DFT results

DFT-LDA predicts that Sr₂ZrHfO₆ [Amm2] has a calculated band gap of 3.44 eV. r²SCANh predicts that ScInSiGeO₇ [P1] (+1.2% equibiaxial strain in (001)) has a calculated band gap of 4.85 eV. Experimentally, FeAs2 (Pnnm) has a band gap of 0.2 eV (marcasite, single crystal, electrical resistivity). GW (G₀W₀@PBEsol) gives loellingite iron diarsenide a calculated band gap of 0.42 eV. Measurements on unstrained BN (hexagonal, P63/mmc) find a band gap of 6.5 eV (approximate value). GW (G₀W₀@PBE) gives h-boron nitride (+1.5% biaxial (0001) strain at constant perpendicular cell length) a calculated band gap of 4.89 eV.